| Crystal | Symmetry | Theory | Result | experiment |
|---|---|---|---|---|
| Al2PbTe3 | P-3m1 | rVV10 | net moment 0.0 μB/atom | - |
| SrLi3GeN2 | P21/m | PBEsol | energy of formation -0.6 eV/atom | - |
| VBa2TlO6 | Fm-3m | r²SCAN | calculated least direct gap 1.79 eV | - |
| BeS | P63mc | r²SCAN | strongest infrared line 565 cm⁻¹; strength of the strongest infrared line 739 km/mol per formula unit; strength per volume of all the infrared lines 39.46 km/mol per Å³; share of the strongest infrared line in the strength of all 65 %; highest vibration at Γ, without the longitudinal shift 650 cm⁻¹ | - |
| NiCaLi2H4 | I-42m | r²SCAN | volume 9 Å³/atom | - |
| SrBi2S4 | R-3m | r²SCAN | electronic permittivity 7.93; lowest optical vibration 27 cm⁻¹; highest vibration at Γ, with the longitudinal shift 288 cm⁻¹ | - |
| Nb2BN | R-3m | r²SCAN | calculated band gap 0.0 eV | - |
| AcH2 | Fm-3m | phonons alone in PBEsol, at 300 K | mean free path of electrons at 300 K 12.1 nm | - |
| GaAsO4 | C2221 | r²SCAN | volume 15 Å³/atom | GaAsO4 (P3121): volume 13.63 Å³/atom (293 K, diffraction) |
| ZrSn6F16 | C2/c | r²SCAN+rVV10 | density 4.78 g/cm³; energy above competing phases 16 meV/atom; cohesive energy 4.57 eV/atom | - |
| IrCsS2 | P63/mmc | HSE06 | calculated least direct gap 2.38 eV; calculated band gap with spin-orbit coupling 2.26 eV | - |
| ordered Ba0.875Sr0.125 | Cmmm | r²SCAN | density 3.41 g/cm³; cohesive energy 2.00 eV/atom | - |
| TcZrSb | I4/mmm | r²SCAN with the coupling to phonons | Sommerfeld coefficient γ in r2SCAN 8.53 mJ/(mol K²) | - |
| Zr5BP3 | P63/mcm | a learned potential, at 300 K with vibrations, on a structure that the potential relaxed and DFT didn't | volume at 300 K with vibrations by a learned potential 16.25 Å³ per atom | - |
| Hg3BClF3 | Cm | r²SCAN+rVV10 | density 7.28 g/cm³; energy above competing phases 66 meV/atom; cohesive energy 3.19 eV/atom; states at Fermi level 0.08 per eV per atom | - |
| HgP2Br2 | P21 | r²SCAN+rVV10 | density 5.07 g/cm³; cohesive energy 2.47 eV/atom | - |